Simulation summary

Hf2TiO6 [P21/c] was studied in r2SCAN, where its ε_elec from r2SCAN equals 5.06.

Within r²SCANh, LuBi15O24 [P1] is found to have a theoretical band gap of 3.46 eV.

Within r2SCAN, D03 LaMg3 is found to have a shear modulus μ of 29 GPa and a Young modulus of 70 GPa.

Within DD-r²SCANH with spin-orbit coupling, Ag2SnSe3 [Cc] is found to have a theoretical band gap of 1.28 eV. Experiment gives Ag2SnSe3 (phase not stated) a band gap of 0.81 eV (293 K, photoelectric measurements).

Within r2SCAN, SrZn4O5 [P3m1] is found to have an electron density-of-states effective mass of 0.42 mₑ, a hole density-of-states effective mass of 2.60 mₑ, a minimum CB to CB+1 separation ΔE_min around the CBM of 0.67 eV, a m*e along the lightest axis of 0.26 mₑ, a heaviest principal electron mass of 5.33 mₑ and an abs(Ec↑ − Ec↓) of 0.00 eV.

Within r²SCAN+rVV10, interstitial Cl in InSnSb [P3m1] is found to have a relaxation volume of one Cl interstitial of 38.9 Å^3 and a change in total magnetization of the cell upon insertion of one Cl atom of 0.00 Bohr magnetons.

Within HSE06, ordered In0.75Ga0.25P [P-43m] is found to have a theoretical minimum direct band gap of 1.58 eV, a D_calc of 4.60 g/cm³ and a formation energy with respect to competing phases of 19 meV per atom. When In0.75Ga0.25P (P63mc) is measured, the band gap is 1.6 eV (nanostructure, 10 K, photoluminescence assigned to band-to-band emission).

Bi6WO12 [R-3] was studied in HSE06, where its theoretical minimum direct band gap equals 3.67 eV and its theoretical band-gap energy (incl. SOC) equals 2.83 eV.

a cubic AlV2O4(001) slab was studied in BEEF-vdW, on RPBE's structures, where its E_ads of CO (BEEF-vdW) equals -1.14 eV.

wurtzite-derived ZnTiN2 was studied in r2SCAN, where its D_calc equals 4.90 g/cm³, its formation energy with respect to competing phases equals -57 meV per atom and its cohesive energy (E_coh) equals 5.00 eV/atom.

Within r²SCAN+rVV10, the (114) surface of AgIn3As2S2 [P-4m2] is found to have a semilocal IP of 5.31 eV and an EA (semi-local DFT) of 5.12 eV.

Within r²SCAN+rVV10, Mg4RuIn8Sn3As16 [I-4m2] is found to have a shear modulus μ of 26 GPa and a Young modulus of 68 GPa.

La10Si8O3 [P6/mmm] was studied in r2SCAN, where its volume equals 23.3 Å³/atom. As measured, it has a volume of 23.25 Å³/atom (298 K, diffraction).

Within r²SCAN+rVV10, Ni2ZrTe3 [P21/m] (remark: the magnetic order is undecided) is found to have a site magnetic moment (max.) of 0.34 Bohr magnetons, a μ_0M_s of 0.06 T, an absolute spin polarisation at the Fermi level of 44 % and a FM stabilisation energy against the most favourable competing order of 0.0 meV per magnetic atom.

a BaCu9Sn4(001) slab [I4/mcm] was studied in r2SCAN, where its work function φ equals 3.03 eV.

Within r²SCAN+rVV10, InSb3Te6 [R-3m] is found to have a net magnetic moment μ of 0.00 Bohr magnetons per atom.